RuTh4In2FeAs2O10 (#115) by r2SCANh -> calculated direct band gap 0.25 eV, volumetric mass density 8.22 g/cm³, formation energy with respect to competing phases 129 meV/atom
MoInO3 (#2) by r2SCAN+U -> volumetric mass density 6.65 g/cm³, formation energy with respect to competing phases 92 meV/atom
Mo4MgO8 (#5) by r2SCAN+U -> enthalpy of formation -2.02 eV/atom
CoBa4S5 (#26) by DFT (r2SCAN) -> enthalpy of formation -2.02 eV/atom
zirconium(IV) oxide (ZrO2) (#129) by hybrid DFT (HSE06) -> calculated direct band gap 4.27 eV, calculated Eg^SOC 4.11 eV [measured: ZrO2 (monoclinic, P21/c): smallest direct gap 5.3 eV (electron energy loss spectroscopy); ZrO2 (phase not stated): band gap 5.8 eV]
K3LaBi2Se6 (C2/m) by r2SCAN+rVV10 -> atomic volume 30.6 Å³ per atom
Ru4C (#166) by DFT (r2SCAN) -> net spin moment 0.00 μB/atom
Y2GeAs3 (#164) by DFT (r2SCAN) -> volumetric mass density 5.61 g/cm³, formation energy with respect to competing phases 265 meV/atom, cohesive energy (E_coh) 4.42 eV/atom, DOS(EF) 0.61 per eV per atom